How well do first-principles methods describe Pu5Si3 (I4/mcm)?

Density
- calculated, GGA-PBEsol: 12.85 g/cm³
- calculated, r2SCAN meta-GGA: 11.6 g/cm³
- measured: 11.982 g/cm³ (X-ray)
- measured: 11.98 g/cm³ (tetragonal)

Formation energy
- calculated, r2SCAN meta-GGA: -0.593 eV/atom
- measured: -416 kJ/mol, or -0.5389 eV/atom (formation enthalpy, polycrystal, 298 K, exchange reactions)

Volume
- calculated, r2SCAN meta-GGA: 23.32 Å³/atom
- calculated, GGA-PBEsol: 21.08 Å³/atom
- measured: 22.16 Å³/atom (diffraction)

Lattice constant a
- calculated, GGA-PBEsol: 11.33 Å
- measured: 11.403 Å (tetragonal)